{"formula": "SnAuSrF7", "sg": "Ima2", "xc": "r2SCAN", "volume [Å³ per atom]": 15.1}
{"formula": "marokite (Mn2CaO4)", "xc": "r²SCAN+U", "volume [Å³ per atom]": 10.9, "expt.": "volume = 10.84 Å³/atom (280 K, diffraction)"}